Simulation summary

DFT-r2SCAN run on Nd5GeSe4 in I4/m finished: atomic volume = 27 Å³ per atom
r2SCAN+rVV10 run on orthorhombic lanthanum dititanate in Cmc21 finished: atomic volume = 13 Å³ per atom [experiment: La2Ti2O7 (P21): volume 12.65 Å³/atom (diffraction)]
r2SCAN+rVV10 run on K2Th2S5 in Cmce finished: atomic volume = 26 Å³ per atom
HSE06+D3 run on Bi3InTe6 in R3m finished: atomic volume = 32 Å³ per atom
r2SCAN+rVV10 run on YCd4 in Imma finished: atomic volume = 23 Å³ per atom
r2SCAN+rVV10 run on Y3Pd2 in R-3 finished: atomic volume = 24 Å³ per atom
r2SCAN+rVV10 run on CoPdSb2 in P-3m1 finished: atomic volume = 18 Å³ per atom
HSEsol run on HgGaSbTe in R3m finished: atomic volume = 31 Å³ per atom
DFT-HSE06 run on β-NaFeO2-type lithium thiogallate finished: atomic volume = 20 Å³ per atom [experiment: volume 20.01 Å³/atom (diffraction)]
HSEsol run on Cs3MnF7 in P4/mbm finished: atomic volume = 19 Å³ per atom [experiment: volume 19.84 Å³/atom (diffraction)]
DFT-r2SCAN run on Ca3V2O8 in C2/m finished: atomic volume = 13 Å³ per atom
r2SCANh run on CaV3O8 in C2/m finished: atomic volume = 13 Å³ per atom
DFT-r2SCAN run on Fe3NiP2 in P-62m finished: atomic volume = 11 Å³ per atom
DFT-r2SCAN run on Fe2Pt3Al in P4/mmm finished: atomic volume = 14 Å³ per atom
DFT-r2SCAN run on MnB (manganese monoboride) in Cmcm finished: atomic volume = 8 Å³ per atom [experiment: MnB (Pnma): volume 8.58 Å³/atom (diffraction)]
DFT-HSE06 run on BaCaTi2O6 in P4/mmm finished: atomic volume = 12 Å³ per atom